orthorhombic ScTi₂N (Cmmm, orthorhombic) was studied in SOGGA11, where its computed Eg equals 0.0 eV. rhombohedral ScGaN₂ (R3̄m, rhombohedral) (pressurized to 5 GPa) was studied in GLLB-SC, where its computed Eg equals 3.1 eV. Within DFT-HSE06, tetragonal InPtPd₂ (P4/mmm, tetragonal) is found to have a computed Eg of 0.0 eV. ZnCd4S2Te3 (R3m) was studied in SCAN+rVV10, where its computed Eg equals 0.4 eV. tetragonal HfCo₂Ag (P4/mmm, tetragonal) (lattice parameters set to HfCo₂Cu values) was studied in DFT-HSE06, where its computed Eg equals 0.0 eV. Within DFT-r2SCAN, alpha-PbO2-type germania (Pbcn, orthorhombic) (shear strain of +3.6% between the [001] and [010] directions) is found to have a computed Eg of 2.8 eV. In the lab, unstrained GeO2 (rutile, P42/mnm) shows a band gap of 4.68 eV (10 K, optical absorption). Within DFT-HSE06, orthorhombic CaSn₄S₅ (Immm, orthorhombic) is found to have a computed Eg of 0.4 eV. Within DFT-r2SCAN, tetragonal AuAlSe₂ (P4₂/m, tetragonal) (lattice parameters set to AgAlSe₂ values) is found to have a computed Eg of 3.1 eV. tetragonal SrIr₂B₂N (I4/mmm, tetragonal) (pressurized to 5 GPa) was studied in DFT-HSE06, where its computed Eg equals 0.0 eV. Within DFT-PBEsol, MgCdSeS (Pmm2) is found to have a computed Eg of 0.7 eV. Within AM05+U, rhombohedral CdZn₃S₂Se₂ (R3m, rhombohedral) is found to have a computed Eg of 0.9 eV. Within DFT-r2SCAN, AlNbO4 (I41md) (+2.25% shear strain between [001] and [100]) is found to have a computed Eg of 2.6 eV. Within sX-LDA, 1T-tin disulfide (shear strain of +0.75% between the [0001] and [112̄0] directions) is found to have a computed Eg of 1.9 eV. In experiments on unstrained SnS2 (hexagonal, P-3m1), the band gap is 2.22 eV (300 K). Within mTASK, orthorhombic SnSSe (Pmn2₁, orthorhombic) is found to have a computed Eg of 1.6 eV. When SnSSe (alloy, P-3m1) is measured, the band gap is 1.59 eV (nanostructure, diffuse reflectance). Within HISS, orthorhombic SrPtSb₂ (Cmmm, orthorhombic) is found to have a computed Eg of 0.0 eV. SrZn2AgGa (I4mm) (on the lattice of SrZn2InGa) was studied in r2SCAN-L, where its computed Eg equals 0.0 eV. Within r2SCANh, hexagonal BaHOI (P6₃mc, hexagonal) (pressurized to 1.5 GPa) is found to have a computed Eg of 5.1 eV. Within DFT-HSE06, rhombohedral Y₂GeC (R3̄m, rhombohedral) (lattice parameters set to Y₂SnC values) is found to have a computed Eg of 0.0 eV. Within DFT-PBEsol, orthorhombic Al₅PBi₂Sb₂ (Imm2, orthorhombic) is found to have a computed Eg of 0.4 eV. Nb3W5 (P4/mmm) was studied in DFT (LDA), where its computed Eg equals 0.0 eV. tetragonal ScAl₅N₆ (P4̄m2, tetragonal) was studied in DFT-HSE06, where its computed Eg equals 3.8 eV. Within DFT-HSE06, tetragonal RhCuGa₂ (I4̄m2, tetragonal) (lattice parameters set to CoCuGa₂ values) is found to have a computed Eg of 0.0 eV. monoclinic CsLiCuAgBr₄ (C2, monoclinic) was studied in BLYP, where its computed Eg equals 2.3 eV. cubic Mg₄Au₄Cd₃Ga (P4̄3m, cubic) was studied in rev-vdW-DF2, where its computed Eg equals 0.0 eV.